crystal	symmetry	theory	V/N [Å^3/atom]	measured
Co2Cu	P2/m	PET-OMat-S (machine-learned potential)	11.2	-
Ba4SnPbO8	Cmmm, #65	SevenNet-l3i5 (machine-learned potential)	17.8	-
γ-titanium aluminide	-	EAM (force field)	16.7	-
ordered Ge0.5SnSi1.5N4	Pm, #6	PBEsol	12.6	-
bismuth phosphide	R3m, #160	PBEsol	24.7	-
Al2NP	R3m, #160	MACE-MPA-0 (machine-learned potential)	15.2	-
Zr4CN3	Pm-3m	PBE	12.4	-
Pt5Rh3	I4/mmm	r2SCAN	14.7	-
TiW4	C2/m, #12	PBEsol	15.6	-
ThCr2Si2-type SrCo2P2	I4/mmm, #139	PBEsol	16.0	volume 16.71 Å³/atom (diffraction)
TiCrN2	P4/mmm	PBEsol	8.9	-
Ga2Al4As3Sb3	Pm	PBE+D3(BJ)	25.9	-